- wurtzite AlAs in P63mc: LDA bulk elastic modulus 74 GPa [measured: AlAs (F-43m): bulk modulus = 74 GPa (X-ray diffraction in a diamond anvil cell)]
- Al2TeSe in R3m: PBE+D3 bulk elastic modulus 28 GPa
- InSb3Se3Te3 in R3m: PET-OMat-S+D3(BJ) (machine-learned potential) bulk elastic modulus 40 GPa
- ZnIn2S4 in Fd-3m, keeping the NiIn2S4 lattice: GGA-PBEsol bulk elastic modulus 102 GPa
- Cs2AgYCl6 in P4/mmm: GGA-PBEsol bulk elastic modulus 22 GPa
- Ta3Nb3Zn4 in Amm2: MACE-MPA-0 (machine-learned potential) bulk elastic modulus 160 GPa
- Al4P3As in Amm2: LDA bulk elastic modulus 85 GPa
- trigonal Mg3Bi2: SevenNet-l3i5+D3(BJ) (machine-learned potential) bulk elastic modulus 46 GPa [measured: bulk modulus = 38.4 GPa (resonant ultrasound spectroscopy)]
- TiSi in Fm-3m: GGA-PBE bulk elastic modulus 116 GPa
- Mg2SnGeO6 in R3: SevenNet-0 (machine-learned potential) bulk elastic modulus 149 GPa
- Y2ScGaN4 in R-3m: PET-OMAD-S (machine-learned potential) bulk elastic modulus 180 GPa
- ZrNbSe2Te2 in P2/m: GGA-PBEsol bulk elastic modulus 32 GPa
- W2MoSi6 in Fmmm: PET-OMAD-S (machine-learned potential) bulk elastic modulus 211 GPa
- ScInC3N6 in R3c: MACE-MPA-0 (machine-learned potential) bulk elastic modulus 76 GPa
- ZrSSe in P2/m: PET-MAD-S 1.6+D3(BJ) (machine-learned potential) bulk elastic modulus 35 GPa
- Ti in Fm-3m: CHGNet 0.3.0 (machine-learned potential) bulk elastic modulus 83 GPa [measured: Ti (P63/mmc): bulk modulus = 105.1 GPa (isothermal)]
- WC in F-43m: LDA bulk elastic modulus 288 GPa [measured: WC (P-6m2): bulk modulus = 421 GPa]
- Al7Ge2Si7 in P3m1: MACE-MPA-0 (machine-learned potential) bulk elastic modulus 57 GPa
- AlB2 in P6/mmm: LDA bulk elastic modulus 194 GPa [measured: bulk modulus = 170 GPa]
- TaMnCoAl in F-43m: PET-OMat-S (machine-learned potential) bulk elastic modulus 207 GPa
- cubic PbTiO3 in Pm-3m: MACE-MPA-0 (machine-learned potential) bulk elastic modulus 176 GPa [measured: PbTiO3 (P4mm): bulk modulus = 81.56 GPa]
- ZrMo3N4 in P-3m1: GGA-PBEsol bulk elastic modulus 340 GPa
- HgZnS2 in P63mc: Stillinger-Weber (force field) bulk elastic modulus 87 GPa
- ScGa2AlO6 in Cm: MACE-MPA-0 (machine-learned potential) bulk elastic modulus 153 GPa
- rock-salt SnSe in Fm-3m: vdW-DF-cx bulk elastic modulus 54 GPa [measured: SnSe (alpha-SnSe, GeS type, orthorhombic Pnma): bulk modulus = 31.1 GPa (synchrotron powder XRD in DAC)]
- Ti4VN5 in R-3m: GFN1-xTB (tight binding) bulk elastic modulus 226 GPa
- AlWN2 in Imm2: PET-OMat-S (machine-learned potential) bulk elastic modulus 271 GPa
- GaAs: GGA-PBE bulk elastic modulus 62 GPa [measured: bulk modulus = 75 GPa (cubic)]
- MoCuAl10 in R-3: PET-OMat-S (machine-learned potential) bulk elastic modulus 103 GPa
- Na2Mg3Te4 in P-43m: LDA bulk elastic modulus 30 GPa
- MnFe2Co2Ni7 in P-4m2: MACE-MPA-0 (machine-learned potential) bulk elastic modulus 192 GPa
- Al6N5Sb in Cm: MACE-MPA-0 (machine-learned potential) bulk elastic modulus 96 GPa